DFT results

Calculations on rock salt calcium monoselenide [No. 225] with r2SCAN+rVV10 yield a bulk modulus K of 54 GPa. In experiments on CaSe (Fm-3m), the bulk modulus is 51 GPa (equation of state). Calculations on smithsonite (zinc(II) carbonate) with RPBE, Reuss's bound, as under hydrostatic pressure yield a bulk modulus K of 94 GPa. In experiments on it, the bulk modulus is 124 GPa (compression equation of state). With HSEsol, we obtain for PrRu4P12 [Im-3] a bulk modulus K of 196 GPa. Experiment gives PrRu4P12 (Im-3) a bulk modulus of 207 GPa (give or take 12, at room temperature, by x-ray diffraction under pressure, on a powder). Calculations on YCu2 [No. 74] with rev-vdW-DF2 yield a bulk modulus K of 86 GPa.